Q: What does HSE06 give for HgSnSr (space group P6<sub>3</sub>mc) (+2% uniaxial strain parallel to [0001])?
A: The theoretical band gap is 0.00 eV.

Task: estimate the MACE-MPA-0 (machine-learned potential) result for AgAu<sub>6</sub>Li (space group Cmmm).
Answer: volume 17.6 Å³ per atom

Q: What does SCAN+rVV10 give for FeNb<sub>2</sub> (space group P-3m1) (remark: doubtful: a missing or small moment may come from starting with too little spin, or none)?
A: The density of states within about 0.2 eV of the Fermi level is 0.484 states/eV per atom.

Q: What does PBEsol give for HfO<sub>4</sub>W (space group Imm2)?
A: The density of states within about 0.2 eV of the Fermi level is 0.526 states/eV per atom, the shear modulus (Hill average) is 13.64 GPa, the Young's modulus (Hill average) is 39.57 GPa, the Poisson's ratio (Hill average) is 0.451, the longitudinal speed of sound in a polycrystal is 5.047 km/s and the transverse speed of sound in a polycrystal is 1.505 km/s.

Task: estimate the HSE06+D3(BJ) result for Pd2Te2IBr3 (space group Pm).
Answer: theoretical band gap 0.43 eV

Task: estimate the r2SCAN+D3(BJ)-ATM result for Ag<sub>2</sub>Hf<sub>3</sub>Pd (space group P4/mmm).
Answer: density of states within about 0.2 eV of the Fermi level 1.060 states/eV per atom

Task: estimate the r2SCAN+D4 result for CaKRbSe<sub>4</sub>Zn<sub>2</sub> (space group Cm).
Answer: theoretical band gap 2.30 eV

Task: estimate the BEEF-vdW result for BiNa<sub>2</sub>Rb (space group Fm-3m).
Answer: theoretical band gap 0.00 eV

Q: What does r²SCAN give for AlAuTi (space group P-6m2)?
A: The phonon-limited resistivity at 300 K is 35.1 μΩ cm.

Q: What does HSE06 give for GeInSb (space group Cm)?
A: The density of states within about 0.2 eV of the Fermi level is 0.460 states/eV per atom and the mean Fermi velocity is 11.02 10⁵ m/s.

Q: What does MACE-MPA-0 (machine-learned potential) give for ordered Mg<sub>0.75</sub>Zn<sub>0.25</sub>O (space group Pm-3m) (-3% uniaxial strain parallel to [111])?
A: The energy relative to the unstrained cell is 7.863 meV/atom and the uniaxial stress, positive in tension is -8.447 GPa.

Q: What does HSE06 give for Nb<sub>2</sub>Pb (space group I4/mmm)?
A: The bulk modulus is 157 GPa.

Task: estimate the HSE06 result for ordered Al<sub>0.5</sub>Ga<sub>0.5</sub>N (space group Cm).
Answer: theoretical band gap 4.29 eV

Q: What does r²SCAN give for Hf<sub>3</sub>Ir<sub>4</sub>TiY<sub>2</sub> (space group C222)?
A: The formation energy is -0.89 eV per atom.

Task: estimate the MACE-MPA-0 (machine-learned potential) result for Ca<sub>2</sub>MgO<sub>3</sub> (space group P-3m1).
Answer: elastic constant C44 78.55 GPa, Poisson's ratio (Hill average) 0.231, longitudinal speed of sound in a polycrystal 8.008 km/s, transverse speed of sound in a polycrystal 4.737 km/s and elastic Debye temperature 671.8 K

Task: estimate the PET-OMat-S (machine-learned potential) result for K2CdO2 (space group I4/mmm).
Answer: shear modulus (Hill average) 14.22 GPa, Young's modulus (Hill average) 36.23 GPa, elastic constant C11 40.11 GPa, elastic constant C12 10.70 GPa, elastic constant C13 18.04 GPa and elastic constant C33 85.04 GPa

Task: estimate the HSE06 result for cubic mercuric telluride (space group F-43m) (-1% uniaxial strain parallel to [111]).
Answer: energy relative to the unstrained cell -0.282 meV/atom and uniaxial stress, positive in tension -0.426 GPa

Task: estimate the MACE-MPA-0 (machine-learned potential) result for manganese aluminum boride MAB phase (under biaxial strain of +1% in the (001) plane).
Answer: volume 9.2 Å³ per atom
In experiments on unstrained Mn2AlB2 (Cmmm), the volume is 9.35 Å³/atom (diffraction).

Task: estimate the r²SCAN result for PtN2 (space group Pa-3) (+2.4% biaxial strain in the (001) plane) (remark: without LO-TO splitting).
Answer: highest zone-center phonon 869 cm⁻¹
As measured, unstrained PtN2 (Pa-3) has a highest zone-centre phonon of 891 cm⁻¹ (Raman).

Q: What does GW (G₀W₀@HSE06) give for Ba<sub>2</sub>GaO<sub>6</sub>V (space group Fm-3m)?
A: The theoretical band gap is 2.96 eV.

Task: estimate the PET-OMat-S (machine-learned potential) result for MgPtSc (space group Cmcm) (under biaxial strain of -3% in the (001) plane).
Answer: lowest optical phonon at the zone centre (negative if imaginary) 65.37 cm⁻¹

Task: estimate the HSE06 result for ordered Mg<sub>0.2</sub>Cd<sub>0.8</sub>Te (space group I-4).
Answer: theoretical band gap 1.96 eV

Task: estimate the HSEsol result for Ge5Si (space group P3m1).
Answer: theoretical band gap 0.92 eV

Q: What does PBEsol give for CoRbSe<sub>2</sub> (space group I-4m2) (remark: doubtful)?
A: The mean Fermi velocity is 3.061 10⁵ m/s.